crystal; space group; case; method; average volume per atom [Å3/atom]; experiment
FeCo2Ni; Cmmm; -; MACE-MPA-0 (machine-learned potential); 11.2; -
HfPtS4; P2/m; -; PBE+D3(BJ); 19.8; -
fluorite-type cobalt disilicide; Fm-3m; -; DFT-PBE; 12.9; volume 12.87 Å³/atom (diffraction)
ordered InP0.5As0.5; P3m1; -; MACE-MPA-0 (machine-learned potential); 28.1; -
CoNiAl2; Cmmm; -; DFT-PBEsol; 11.5; -
SnZnO2; Pm; P = 8 GPa; r²SCAN+D3(BJ); 13.2; -
Hf2ZrSnS8; I-42m; -; DFT-PBEsol; 20.2; -
zinc-blende AlAs; F-43m; -; PET-OMat-S (machine-learned potential); 23.6; volume 22.67 Å³/atom (diffraction)